Q: What does HSE06 + spin-orbit coupling give for CuPtAsS2 (space group Cmc21)?
A: The hole mass in the heaviest direction is 0.83 m_e, the hole density of states mass is 0.54 m_e and the effective density of valence states at 300 K is 9.9e+18 per cm³.

Q: What does HSE06 + spin-orbit coupling give for bismuth(III) telluride (Bi2Te3) (space group C2/m, no. 12)?
A: The hole mass in the heaviest direction is 0.33 m_e, the hole density of states mass is 0.48 m_e and the effective density of valence states at 300 K is 8.4e+18 per cm³.
In experiments on Bi2Te3 (R-3m), the hole mass is 0.21 m_e (300 K).

Task: estimate the HSE06 + spin-orbit coupling result for Cu2GeS2Se (space group Imm2, no. 44).
Answer: hole mass in the heaviest direction 16 m_e, hole density of states mass 1.1 m_e and effective density of valence states at 300 K 2.9e+19 per cm³

Q: What does HSE06 + spin-orbit coupling give for AsCu3S4 (space group I-42m, no. 121)?
A: The hole mass in the heaviest direction is 0.70 m_e, the hole density of states mass is 1.3 m_e and the effective density of valence states at 300 K is 3.7e+19 per cm³.

Q: What does HSE06 give for Ir3S8 (space group R-3)?
A: The hole mass in the heaviest direction is 3.2 m_e, the hole density of states mass is 3.9 m_e and the effective density of valence states at 300 K is 2e+20 per cm³.

Task: estimate the HSE06 + spin-orbit coupling result for SrZn2Sb2 (space group P-3m1).
Answer: hole mass in the heaviest direction 0.36 m_e, hole density of states mass 0.23 m_e and effective density of valence states at 300 K 2.8e+18 per cm³
Measurements on it find a hole mass of 0.56 m_e (powder, 300 K).

Q: What does HSE06 + spin-orbit coupling give for BaCF2O3Zn (space group P63/m, no. 176)?
A: The hole mass in the heaviest direction is 33 m_e, the hole density of states mass is 28 m_e and the effective density of valence states at 300 K is 3.7e+21 per cm³.

Task: estimate the HSE06 + spin-orbit coupling result for BiSbTe3 (space group R3m).
Answer: hole mass in the heaviest direction 0.26 m_e, hole density of states mass 0.31 m_e and effective density of valence states at 300 K 4.3e+18 per cm³
In experiments on BiSbTe3 (R-3m), the hole mass is 0.14 m_e (single crystal, cyclotron mass, p-type metallic sample, Shubnikov-de Haas oscillations).

Task: estimate the HSE06 + spin-orbit coupling result for Bi2S2Se (space group R-3m, no. 166).
Answer: hole mass in the heaviest direction 0.85 m_e, hole density of states mass 0.87 m_e and effective density of valence states at 300 K 2e+19 per cm³

Q: What does HSE06 + spin-orbit coupling give for Bi3SbTe6 (space group R-3m, no. 166)?
A: The hole mass in the heaviest direction is 0.31 m_e, the hole density of states mass is 0.65 m_e and the effective density of valence states at 300 K is 1.3e+19 per cm³.

Task: estimate the HSE06 result for Bi2IrO6 (space group Pc).
Answer: hole mass in the heaviest direction 3.4 m_e, hole density of states mass 2.3 m_e and effective density of valence states at 300 K 8.5e+19 per cm³

Task: estimate the HSE06 + spin-orbit coupling result for AgCdCuSe4Sn (space group I-4, no. 82).
Answer: hole mass in the heaviest direction 0.83 m_e, hole density of states mass 0.50 m_e and effective density of valence states at 300 K 9e+18 per cm³